Cd2Zn6S5Se3 (space group P3m1, #156), (11-20) in-plane biaxial strain of +0.5% by MACE-MPA-0 (machine-learned potential) => V/N 23.1 Å³/atom
Al (space group Fm-3m, #225) by EAM (force field) => V/N 16.4 Å³/atom; vs observed: volume = 16.60 Å³/atom (diffraction)
cubic perovskite SrSnO3, ε_[111] = -1%, uniaxial by DFT-PBE => V/N 13.8 Å³/atom; vs observed: unstrained SrSnO3 (Pnma): volume = 13.07 Å³/atom (diffraction)
ordered Ga0.75Al0.25N (space group P3m1, #156), (0001) in-plane biaxial strain of -0.5% by GFN1-xTB (tight binding) => V/N 12.7 Å³/atom
Ti2TaNbRu4 (space group P4/mmm), -1% uniaxial strain along [110] by PET-OMAD-S (machine-learned potential) => V/N 14.8 Å³/atom
Sn3SSe5 (space group R3, #146), (0001) in-plane biaxial strain of -0.75% by PET-OMAD-S+D3(BJ) (machine-learned potential) => V/N 23.0 Å³/atom
SrCeO3 (space group P3m1, #156) by PBE+D3 => V/N 15.4 Å³/atom
Hg3AsSe4I (space group P63mc), at 1.5 GPa by PET-MAD-S 1.6+D3(BJ) (machine-learned potential) => V/N 27.4 Å³/atom
SbGaSe2Te (space group R3m) by PET-OMAD-S+D3(BJ) (machine-learned potential) => V/N 23.9 Å³/atom
GaBNP (space group P3m1, #156), at 1 GPa by DFT (LDA) => V/N 12.6 Å³/atom
GeSi2O6 (space group C2, #5), (100) in-plane biaxial strain of +1% by SevenNet-0+D3(BJ) (machine-learned potential) => V/N 13.2 Å³/atom
LiV2O4 (space group Fd-3m), +1.5% biaxial strain in the (001) plane by DFT-PBEsol => V/N 9.8 Å³/atom; vs observed: unstrained LiV2O4 (Fd-3m): volume = 10.00 Å³/atom (295 K, diffraction)
CdZn3SSe3 (space group R3m) by PET-OMAD-S (machine-learned potential) => V/N 22.9 Å³/atom
α-Sn by SevenNet-0 (machine-learned potential) => V/N 36.6 Å³/atom; vs observed: volume = 34.19 Å³/atom (diffraction)
Li6O2ClBr (space group P4/mmm, #123), (001) in-plane biaxial strain of -1% by DFT-PBEsol => V/N 11.6 Å³/atom
Li2CdSiS4 (space group I-4, #82), ε_[001] = -1%, uniaxial by PET-OMat-S (machine-learned potential) => V/N 21.2 Å³/atom